- orthorhombic SiGe in Amm2, (010) surface, slab thickness 5.9 Å, H-passivated: DFT (PBE) distance between the film's outermost nuclei other than H 3.941 Å, shortest distance between two atoms other than H 2.359 Å
- beta-InSe, two-dimensional (2D) nanosheet, 3 monolayers: PBE+D3(BJ) cleavage energy 0.29 J/m²
- Al2In4SbAs4P in P1: DFT (PBEsol) (remark: doubtful: the gap is so narrow that the bands may be inverted) hole mass (harmonic mean over directions) 0.089 m_e
- 2H-WS2 in P63/mmc: PBE0 calculated widest gap near the Fermi level 2.216 eV, calculated gap between filled and empty levels 2.216 eV; vs measured: band gap 1.35 eV (indirect, bulk)
- KO4Cl, (001)-oriented slab, ≈7-Å-thick layer: DFT (PBE) electron affinity 1.94 eV
- rhombohedral ScAlO3 in R3c: DFT (PBE) elastic Debye temperature 767.6 K
- tetragonal InP in I-4m2, Sn_In, +2% biaxial strain in the (001) plane, 1/16 doping: DFT (PBEsol) calculated widest gap near the Fermi level 0.268 eV, calculated gap between filled and empty levels 0.000 eV; vs measured: undoped InP (phase not stated): band gap 1.41 eV (77 K, direct)
- CsRbTl2Cl6 in F-43m: r2SCAN meta-GGA hole mass (harmonic mean over directions) 0.609 m_e
- TiO2-II in Pbcn: B3LYP calculated widest gap near the Fermi level 4.471 eV, calculated gap between filled and empty levels 4.471 eV; vs measured: TiO2 (Pbcn): band gap 3.18 eV (powder, nanostructure, valence-loss EELS and UV-VIS diffuse reflectance)
- trigonal GaInSb2 in P3m1, (11-20) surface, 4.4 Å slab: DFT-LDA mean distance to the nearest neighbour 2.614 Å, distance between the film's outermost nuclei 2.983 Å, shortest distance between two atoms 2.572 Å
- monoclinic Ge2Sb2SeTe4 in Cm: PET-OMat-S (machine-learned potential) volume 31.6 Å³ per atom
- TiMoN in Imma: SevenNet-l3i5 (machine-learned potential) formation energy -0.91 eV per atom
- cubic MgLuLi2 in Fm-3m, (110) surface, 7.5 Å slab: DFT (PBE) work function 3.30 eV
- IrPt3GeSi3 in Pm: PET-OMat-S (machine-learned potential) formation energy -0.63 eV per atom
- orthorhombic Pt2GeSi in Pmn21, (100) surface, 5.4 Å slab: r2SCAN meta-GGA work function 4.87 eV
- delta-MoN in P63mc, neutral N vacancy (site 2 of 2), 32-atom cell: DFT (PBEsol) density of states within about 0.4 eV of the Fermi level 0.425 states/eV per atom